Simulation summary

Crystal  Space group  Functional  Remark  Highest phonon wavenumber at q = 0 (without LO–TO splitting) [cm⁻¹]  measured
geikielite (magnesium metatitanate)  -  B3LYP  without LO-TO splitting  716  highest zone-centre phonon 714 cm⁻¹ (powder, 293 K, Raman spectroscopy)
beta-triniobium octabromide  -  AM05  it relaxed far from the starting structure; without LO-TO splitting  309  highest zone-centre phonon 310 cm⁻¹ (300 K, polarized Raman scattering)
orthorhombic BiCu3S3  P212121, No. 19  optB86b-vdW  without LO-TO splitting  345  BiCu3S3 (P212121): highest zone-centre phonon 331 cm⁻¹ (film, Raman)
orthorhombic silver(I) tungstate  Pnn2, No. 34  vdW-DF3-opt2  without LO-TO splitting  850  Ag2WO4 (Fd-3m): highest zone-centre phonon 912 cm⁻¹ (powder, micro-Raman)
rock-salt quicklime  -  r2SCAN0  without LO-TO splitting  297  highest zone-centre phonon 295 cm⁻¹ (infrared dielectric response)
rock-salt RbBr  Fm-3m  BLYP  without LO-TO splitting  70  RbBr (Fm-3m): highest zone-centre phonon 88 cm⁻¹ (film, far-infrared transmission)
1T-zirconium diselenide  P-3m1, No. 164  r2SCAN+rVV10  without LO-TO splitting  251  -
tetragonal BiOBr  P4/nmm  MS2  without LO-TO splitting  475  -